Simulation summary

NiVO$_3$F in No. 11 / PBE+U / maximum site-projected spin moment 1.790 μ_B
CdMnCl$_4$, nanosheet, both in-plane lattice constants changed by +2.4% / hybrid DFT (HSE06) / maximum site-projected spin moment 4.566 μ_B
VBrCl in No. 8 / PBE+D3(BJ) / maximum site-projected spin moment 2.324 μ_B
Fe$_2$Co$_4$InAl in No. 166, biaxial ε$_∥$ = +1.2%, (0001) plane / DFT (LDA) / maximum site-projected spin moment 2.876 μ_B
CoRh$_2$O$_4$ in No. 227, biaxial ε$_∥$ = +1%, (001) plane / mBJ / maximum site-projected spin moment 2.748 μ_B; vs experimental value: unstrained CoRh2O4 (cubic spinel, Fd-3m): ordered moment 3.11 μB (for Co, 4 K, neutron powder diffraction)
Pt$_5$CoSi$_2$Ge in No. 38 / DFT (PBEsol) (remark: doubtful) / maximum site-projected spin moment 0.166 μ_B
MnSbO$_3$ in No. 160, biaxial ε$_∥$ = -2%, (0001) plane / RPBE / maximum site-projected spin moment 3.682 μ_B
CoPO4 in Pnma / DFT (r2SCAN) / maximum site-projected spin moment 3.060 μ_B; vs experimental value: ordered moment 3.1 μB (for Co, neutron powder diffraction)
MgFeBO$_4$ in No. 62 / PBE+U / maximum site-projected spin moment 4.310 μ_B
Li$_2$BeCrO$_4$ in No. 20 / PBE+U / maximum site-projected spin moment 2.000 μ_B
Sr$_2$InVO$_5$ in No. 46 / PBE+U / maximum site-projected spin moment 1.890 μ_B
RbVBr$_3$ in No. 194, keeping the RbVCl$_3$ lattice / DFT (PBEsol) (remark: doubtful: the run may have ended in a false, metastable or unconverged electronic or spin state) / maximum site-projected spin moment 2.106 μ_B; vs experimental value: unstrained RbVBr3 (P63/mmc): ordered moment 1.53 μB (for V, neutron diffraction)